Within PBE+SOC, VZn3 (space group Pm-3m) is found to have a mean density of states in a window of roughly ±0.2 eV centred on EF of 0.500 states/eV per atom and an average vF of 3.595 10⁵ m/s. Within PBEsol, Na2HI (space group P4/mmm) (under 1 GPa pressure) is found to have a hole eff. mass (directional harmonic avg.) of 0.771 m_e. Within MACE-MPA-0 (machine-learned potential), Ge2ZrTiO6 (space group Fm-3m) (remark: without LO-TO splitting) is found to have a highest-frequency Γ mode without LO–TO splitting of 837 1/cm. Within PET-MAD-S 1.6 (machine-learned potential), CdHgSTe (space group Pmm2) (under biaxial strain of +1% in the (001) plane, other dimensions fixed) is found to have a total energy per atom referenced to zero strain of 1.874 meV per atom and a mean biaxial stress (tension positive) of 0.970 GPa. Within BLYP, NbV2MoS6 (space group R3) (remark: doubtful: it relaxed to a cell whose proportions differ from the given one's by over 8%) is found to have a mean density of states in a window of roughly ±0.2 eV centred on EF of 0.681 states/eV per atom, a spin polarization ratio near the Fermi energy of 26.94 % and a max. atomic spin moment ms of 1.863 Bohr magnetons. Within PBE, fluorite-type LuH2 (space group Fm-3m) is found to have a V/N of 10.5 Å³ per atom. In the lab, LuH2 (Fm-3m) shows a volume of 10.62 Å³/atom (diffraction). Cd3SSeTe (space group P3m1) was studied in PET-OMAD-S (machine-learned potential), where its modulus of rigidity (Hill average) equals 14.29 GPa, its E_VRH equals 39.07 GPa, its elastic modulus C11 equals 71.82 GPa, its elastic modulus C12 equals 38.48 GPa, its elastic modulus C13 equals 34.90 GPa and its elastic modulus C33 equals 80.88 GPa. HfNb2TiSi8 (space group Amm2) was studied in MACE-MPA-0 (machine-learned potential) (remark: without LO-TO splitting), where its highest-frequency Γ mode without LO–TO splitting equals 405 1/cm. Within PBEsol, SnSi3 (space group C2) (remark: doubtful: it includes the strain energy of another functional's geometry) is found to have a formation enthalpy of 0.21 eV per atom. Within SevenNet-l3i5 (machine-learned potential), MnFeCo6 (space group Fm-3m) is found to have a modulus of rigidity (Hill average) of 72.75 GPa, an E_VRH of 186.2 GPa, an elastic modulus C11 of 174.3 GPa, an elastic modulus C12 of 124.5 GPa, an elastic modulus C44 of 143.6 GPa and a ν_VRH of 0.280. Within r2SCAN, MgZnO2 (space group C2/m) (+3% uniaxial strain parallel to [010]) is found to have a static k value of 17.7. NiCo2Al6 (space group P4/mmm) (under 4 GPa pressure) was studied in EAM (force field), where its V/N equals 16.3 Å³ per atom. zinc-blende SiGe (space group F-43m) was studied in rev-vdW-DF2, where its theoretical band gap equals 0.60 eV. In the lab, Si0.5Ge0.5 (alloy, amorphous) shows an optical gap of 1.45 eV (film, hydrogenated a-Si,Ge:H, about 50 at.% Ge, glow discharge, Tauc plot). In2Al3SbAs4 (space group Cm) was studied in r2SCAN, where its formation enthalpy equals -0.45 eV per atom. Within HSE06, Hf3WO8 (space group P-4m2) is found to have a theoretical band gap of 0.00 eV. Within PET-MAD-S 1.6 (machine-learned potential), TlPbI3 (space group Pm-3m) is found to have a V/N of 49.1 Å³ per atom. As measured, TlPbI3 (Cmcm) has a volume of 40.81 Å³/atom (diffraction). EuPrAg5Si (space group Cmcm) was studied in PBE+U, where its formation enthalpy equals -0.25 eV per atom. FeCo2NiB4 (space group Pm) was studied in PBE, where its net magnetization equals 0.03 μ_B/atom. Within SevenNet-l3i5 (machine-learned potential), MgVPCl (space group P4/mmm) (-0.75% (001) biaxial strain) (remark: doubtful: it relaxed to a cell whose proportions differ from the given one's by over 8%) is found to have a total energy per atom referenced to zero strain of 0.796 meV per atom and a mean biaxial stress (tension positive) of -0.908 GPa. Within PET-OMat-S (machine-learned potential), IrNiSi (space group F-43m) (remark: without LO-TO splitting) is found to have a highest-frequency Γ mode without LO–TO splitting of 253 1/cm. Within PBE, Ba2LaCu3O7 (space group Pmmm) (-1.5% (001) biaxial strain) is found to have a total energy per atom referenced to zero strain of 5.075 meV per atom and a mean biaxial stress (tension positive) of -3.836 GPa. SnMoS2Se2 (space group P3m1) was studied in LDA (remark: doubtful: it includes the strain energy of another functional's geometry), where its formation enthalpy equals -0.41 eV per atom. Ga3AlP4 (space group R3m) (at 6 GPa) was studied in PBE+D3(BJ), where its theoretical minimum direct band gap equals 1.848 eV. MgTe (space group Fm-3m) (started as P3121) was studied in r2SCAN+D3(BJ)-ATM, where its modulus of rigidity (Hill average) equals 35.69 GPa, its E_VRH equals 87.13 GPa and its total energy with respect to the NaCl-type structure equals 1.40 meV per atom.